Computed values

* SiO2 (C2221), -3% equibiaxial strain in (100): Vashishta (force field) atomic volume 13.6 Å3/atom [lab value: unstrained SiO2 (C2221): volume 15.08 Å³/atom (diffraction)]
* WSi2 (Fddd): DFT (PBEsol) theoretical band gap E_g 0.00 eV [lab value: WSi2 (hexagonal, P6222): band gap 0.4 eV (film, resistivity vs temperature)]